Cd2Hg2Te7Zn3 in R3m, rhombohedral
functional: r²SCAN
theoretical band gap: 0.6 eV

In3AlAs2Sb2 in P3m1, at 2 GPa
functional: GGA-PBEsol
lowest optical phonon at the zone centre (negative if imaginary): 21.78 cm⁻¹

MgTl2SiSe4 in I-42m
functional: GGA-PBEsol
remark: without LO-TO splitting
top optical phonon: 403 cm-1

AlAs4BIn2 in Amm2, orthorhombic
functional: TASK
theoretical band gap: 0.2 eV

ZrTaGaC in P-3m1
functional: HSE06
volume: 15 Å³/atom

magnetite (triiron tetraoxide) in Fd-3m, cubic, +3% uniaxial strain parallel to [001]
functional: r²SCAN
lowest optical phonon at the zone centre (negative if imaginary): 129.9 cm⁻¹

CsLaO8Te2 in P-3m1, trigonal
functional: AM05
theoretical band gap: 3.1 eV

shcherbinaite (divanadium pentoxide), +1.5% uniaxial strain parallel to [010]
functional: HSE06
remark: doubtful: it relaxed to a cell whose proportions differ from the given one's by over 8%
theoretical band gap: 3.7 eV
experiment: unstrained V2O5 (Pmmn): optical gap 2.31 eV (powder, diffuse reflectance)

Ge2Sn3 in R3m, rhombohedral
functional: GGA-PBEsol
energy of formation: 0.0 eV/atom

InGa3N3As in Cm, +3% biaxial strain in the (010) plane
functional: r²SCAN
lowest optical phonon at the zone centre (negative if imaginary): 78.87 cm⁻¹

HfMgZn in I4mm, tetragonal
functional: PET-OMat-S (machine-learned potential)
remark: without LO-TO splitting
top optical phonon: 221 cm-1

In2Ga2As3Sb in Cmm2
functional: PET-OMat-S (machine-learned potential)
transverse speed of sound in a polycrystal: 2.284 km/s
elastic Debye temperature: 248.3 K